Calculations on CsBi2CuS4 (P-3m1, trigonal) with r2SCAN+rVV10 yield a volume of 28 Å³ per atom. As measured, CsBi2CuS4 (Cmc21) has a volume of 26.35 Å³/atom (diffraction). With HSE06 hybrid DFT, we obtain for Na2Li3(N3)5 (P-1, triclinic) a calculated band gap of 5.1 eV. With r2SCAN meta-GGA, we obtain for BaMn2P2 (I4/mmm, tetragonal) a shear modulus of 36.2 GPa and a Young's modulus of 89 GPa. With r2SCAN meta-GGA, we obtain for BaFe2S3 (Amm2, orthorhombic) a density of 4.25 g/cm³ and a cohesive energy of 4.61 eV/atom.